{"formula": "stannite CZTS", "case": "-1.5% [100] uniaxial strain", "experiment": "unstrained Cu2ZnSnS4 (I-4): highest zone-centre phonon 352 cm⁻¹ (single crystal, polarised Raman scattering)", "xc": "DFT (PBEsol)", "remark": "without LO-TO splitting", "highest zone-center phonon [cm⁻¹]": 345}